1. ZnSc2HfO6 in P-6m2: hybrid DFT (HSE06) (remark: doubtful) theoretical band-gap energy 1.1 eV
2. h-BN in P6_3/mmc, -4.5% biaxial strain parallel to (0001): r2SCAN+rVV10 mean atomic volume 8 Å^3/atom [experiment: unstrained BN (P63/mmc): volume = 9.04 Å³/atom (diffraction)]
3. Ti5MoCo4 in P4/mmm, +1.5% biaxial strain parallel to (001): SevenNet-0 (machine-learned potential) mean atomic volume 14 Å^3/atom
4. La2Li3AlGa4 in P-4m2: SCAN+rVV10 DOS near EF (about ±0.2 eV) 0.569 states/eV per atom
5. ScNi3Si2 in P6/mmm: BEEF-vdW heat of formation -0.7 eV atom⁻¹
6. c-TiS2, -1.6% uniaxial deformation along [001]: DFT (PBEsol) mean atomic volume 18 Å^3/atom [experiment: unstrained TiS2 (C2/m): volume = 39.12 Å³/atom (diffraction)]
7. ordered AuAl0.5Ga0.5S0.5Se1.5 in P1, lattice fixed to that of Ag2AlGaSSe3: PET-MAD-S 1.6 (machine-learned potential) GH 12.74 GPa, polycrystalline Young's modulus (Hill) 34.00 GPa, Hill-averaged Poisson ratio 0.335, isotropic aggregate VP 2.780 km s⁻¹, vt (polycrystal) 1.385 km s⁻¹, θD^el 161.0 K
8. ScAuIn in P-62m: DFT-LDA (remark: doubtful: it includes the strain energy of another functional's geometry) heat of formation -0.7 eV atom⁻¹